Simulation summary

HSE06@PBE gives O2 Sn1 Zn1 (No. 99) (at 2 GPa) a calculated energy gap of 1.58 eV. Tersoff (force field) predicts that GeSi2 (P-3m1) (-1% biaxial strain in the (0001) plane) has an atomic volume of 20.5 Å³ per atom. PBE gives Co1 Cu1 (No. 166) (+1.5% [11-20] uniaxial strain) a DOS near E_F (about ±0.2 eV) of 0.948 states/eV per atom, a mean carrier speed at the Fermi energy of 3.507 10⁵ m/s, a DOS spin polarization near E_F of -64.37 %, a largest on-site spin moment of 1.611 Bohr magnetons, a strain energy E_s of 1.640 meV/atom and a uniaxial stress (tension positive) of 2.927 GPa. When Co (hcp, P63/mmc) is measured, the saturation moment per atom is 1.7 μB. r2SCAN predicts that Co (Fd-3m) (remark: doubtful) has a magnetization M of 1.79 μB per atom. Measurements on unstrained FeNi (alloy, Fm-3m) find an ordered moment of 2.6 μB (for Fe, neutron diffuse scattering). rSCAN predicts that L10 FeNi (ε_biax = +2% in the (001) plane, all other strains zero) has a DOS near E_F (about ±0.2 eV) of 0.663 states/eV per atom, a mean carrier speed at the Fermi energy of 4.917 10⁵ m/s, a DOS spin polarization near E_F of -58.90 %, a largest on-site spin moment of 2.957 Bohr magnetons, a strain energy E_s of 11.32 meV/atom and an average in-plane stress (σ_xx + σ_yy)/2 (tensile > 0) of 7.882 GPa. PBEsol predicts that ordered Cd0.5Zn0.5Se (No. 156) has a frequency of the lowest Γ-point optical mode (negative values denote imaginary frequencies) of 40.35 cm-1. PBEsol gives a sheet of GeTe (-3% biaxial strain in its plane) a mean nearest-neighbor separation of 2.709 Å, a z_max − z_min of the atomic positions of 3.142 Å, a shortest Ge–X distance (X in the first shell) of 2.709 Å and a distance from Ge to its farthest first-shell neighbor of 2.921 Å. PET-MAD-S 1.6+D3(BJ) (machine-learned potential) gives ordered GaP0.6As0.4 (No. 160) (+1.2% (0001) biaxial strain) an atomic volume of 21.3 Å³ per atom. PBE gives FeNiTi2O6 (R3) (-1% biaxial strain in the (0001) plane) a magnetization M of 0.60 μB per atom. PBEsol gives La1 Pd1 (No. 63) a DOS near E_F (about ±0.2 eV) of 0.749 states/eV per atom, a mean carrier speed at the Fermi energy of 4.972 10⁵ m/s, an isotropically averaged Drude plasma energy of 4.824 eV and a ρ_0λ averaged over transport directions of 12.02 10⁻¹⁶ Ω m². PBEsol gives ordered PtGe0.5Si0.5 (No. 4) a ρ of 13.18 g/cm3, a mean nearest-neighbor separation of 2.434 Å, a cell parameter a of 4.914 Å, a cell length b of 4.633 Å, a c-axis length of 5.935 Å and an interaxial angle β in the conventional cell of 113.7 deg. PBE+U predicts that C2 Cu1 In1 O6 (No. 148) (at 4.5 GPa) has a calculated E_g (direct) of 1.991 eV. When CeS (Fm-3m) is measured, the volume is 24.11 Å³/atom (diffraction). PBE gives rock-salt CeS an atomic volume of 23.0 Å³ per atom. r²SCAN+D4 predicts that Br1 Sb1 Zn2 (No. 156) has a DOS near E_F (about ±0.2 eV) of 0.130 states/eV per atom. HSE06 gives a 2D sheet of Ge1 Rh1 Sn1 Te6 V1 (+2.4% equibiaxial in-plane strain) a calculated energy gap of 1.16 eV. SevenNet-l3i5 (machine-learned potential) gives Cd3 Hg1 Pd3 Sn1 (No. 6) (+2% (100) biaxial strain) a strain energy E_s of 4.583 meV/atom and an average in-plane stress (σ_xx + σ_yy)/2 (tensile > 0) of 1.859 GPa. PBE+D4 predicts that Ga2 N1 P1 (No. 156) (-4.5% (0001) biaxial strain) has an atomic volume of 14.5 Å³ per atom. r²SCAN+rVV10 gives C5 Ge3 Si4 Sn4 (No. 156) (+2.4% (0001) biaxial strain) a calculated energy gap of 0.00 eV. optB88-vdW gives CdCl2-type CdBr2 a c33 of 26.46 GPa, a c44 of 6.25 GPa and a ν_H of 0.303. PBE predicts that Co1 Ni3 Si10 Ti1 (No. 160) has a DOS near E_F (about ±0.4 eV) of 0.299 states/eV per atom. HSE06@PBE predicts that a 2D sheet of ordered GaSe0.5S0.5 (+1% equibiaxial in-plane strain) has a calculated E_g (direct) of 2.744 eV. r2SCAN predicts that Co1 F6 Na3 (No. 14) has a magnetization M of 0.40 μB per atom. GFN1-xTB (tight binding) predicts that NbWSe4 (P-3m1) (-0.8% biaxial strain in the (0001) plane) has an atomic volume of 18.1 Å³ per atom. PET-OMAD-S (machine-learned potential) predicts that Ag1 Bi1 O2 (No. 99) (at 3 GPa) has an atomic volume of 14.3 Å³ per atom. LDA predicts that Ni3C (Pnma) (remark: doubtful) has a DOS near E_F (about ±0.4 eV) of 0.584 states/eV per atom. PBE gives Cs1 N6 W2 (No. 227) (at 10 GPa) a calculated energy gap of 0.00 eV. PBEsol predicts that gamma-Ge3N4 (remark: doubtful) has a direction-averaged hole mass m_h (harmonic mean) of 0.930 m_e. PET-OMat-S (machine-learned potential) predicts that TaWCo6 (P-6m2) (-0.75% biaxial strain in the (11-20) plane) has a strain energy E_s of 1.945 meV/atom and an average in-plane stress (σ_xx + σ_yy)/2 (tensile > 0) of -3.563 GPa. LDA gives CoSnH3 (Cmcm) (+3% uniaxial strain along [001]) an atomic volume of 9.6 Å³ per atom. MACE-MPA-0 (machine-learned potential) gives CdInAlO4 (R3m) (-1% uniaxial strain along [0001]) a frequency of the lowest Γ-point optical mode (negative values denote imaginary frequencies) of 71.93 cm-1. PBEsol gives a 2D sheet of S2 W1 (+2.4% equibiaxial in-plane strain) a strain energy E_s of 17.28 meV/atom and an average in-plane stress (tensile positive) of 4.081 N/m. PBE gives K3Cl2Br (P-6m2) (P-6m2 order with 25% unlike pairs) an atomic volume of 33.8 Å³ per atom.